DFT results

Within r2SCAN, from the Fermi surface, Hf<sub>2</sub>PtN (Cmcm, No. 63) is found to have an average plasma frequency ω<sub>p</sub> of 4.15 eV.
In2GeSe (I-42d) (temperature: 300) was studied in Boltzmann equation in the hybrid HSE06, where its average κ<sub>L</sub> at 300 K (HSE06, BTE) equals 5.80 W/mK, its phonon thermal conductivity κ<sub>ph</sub> in the direction where it is lowest, from the Boltzmann equation with HSE06 at 300 K equals 5.61 W/mK, its anisotropy factor κ<sub>lat</sub>(max)/κ<sub>lat</sub>(min) at T = 300 K from the BTE with the HSE06 hybrid functional equals 1.05, its average phonon linewidth-to-frequency ratio at 300 K from the Boltzmann transport equation with HSE06 equals 1.45 % and its κ<sub>C</sub>/(κ<sub>P</sub> + κ<sub>C</sub>) at 300 K (phonon BTE, HSE06) equals 1.87 %.
Within r2SCAN+rVV10, ScTe<sub>4</sub> (P4/mcc, No. 124) is found to have an atomic volume of 31 A^3/atom.
Within AMSET without the carriers' screening of phonons (r2SCAN's bands fitted to HSE06's, with spin-orbit coupling), kesterite Ag<sub>2</sub>ZnSnTe<sub>4</sub> is found to have a p-type Seebeck coefficient S (10¹⁹ cm⁻³, 600 K, AMSET) of 349 uV/K and a hole POP scattering rate at 600 K (undoped crystal) of 47.7 per ps.
Within DFT-r2SCAN, Tb2NiSi3 (P6/mmm) is found to have an E<sub>form</sub> of -0.9 eV atom⁻¹.
Within DFT-r2SCAN, the ditantalum carbide(2-1-12) surface (P-31m, No. 162) is found to have a specific surface energy of 3.4 J/m^2.
Within DFT-r2SCAN, the Ta<sub>2</sub>Ge(112) surface (I4/mcm, No. 140) is found to have a specific surface energy of 2.0 J/m^2.
GdGaCl (P-3m1, No. 164) was studied in r2SCAN+rVV10, where its max. atomic moment equals 7.06 μB, its magnetisation μ<sub>0M</sub> equals 0.00 T and its E(lowest non-FM order) − E(FM) equals -16 meV per magnetic atom.
the Si<sub>2</sub>BAs(101) surface (I-42d, No. 122) was studied in r2SCAN+rVV10 (remark: may be polar), where its specific surface energy equals 1.6 J/m^2.
Within AMSET, without screening, in r2SCAN with spin-orbit coupling, Ga<sub>2</sub>SiTe (I-42d, No. 122) (temperature: 300, carriers: electrons, doping: 19) is found to have an AMSET electron drift mobility at T = 300 K of 272 cm2/V·s, a thermoelectric power from AMSET for 10¹⁹ electrons/cm³ at 300 K of -344 uV/K and a maximum n-type power factor at 300 K (AMSET) of 60.9 μW/(cm K²).
Within DFT-r2SCAN, MgPd<sub>2</sub>Si (Cmcm, No. 63) is found to have an a* − b* of -4.3.
the CdPbGeAsP(001) surface (P1, No. 1) was studied in DFT-r2SCAN, where its specific surface energy equals 0.6 J/m^2.
γ-Ca2SiO4 (Pnma) was studied in PBE0, where its atomic volume equals 14 A^3/atom. Experimentally, Ca2SiO4 (Pnma) has a volume of 14.02 Å³/atom (diffraction).
potassium molybdate(VI) (C2/m, No. 12) was studied in r2SCAN+rVV10, where its G equals 12 GPa and its Young's modulus E equals 31 GPa.
The (021) surface of InPO4 (Pnma) was studied in DFT-r2SCAN (remark: perhaps lowered by a distortion), where its specific surface energy equals 0.8 J/m^2.
ZrHg (P4/mmm, No. 123) was studied in DFT-r2SCAN, where its ratio of the second-largest to the largest principal plasma energy equals 1, its fraction of incident solar radiation absorbed by a flat surface equals 44 %, its luminous transmittance in daylight (10 nm film) equals 35 %, its −ε<sub>1</sub>/ε<sub>2</sub> at 633 nm equals 0.00, its optical reflectance for 633 nm light equals 41 % and its ΔR between polarizations at 633 nm equals 4 points.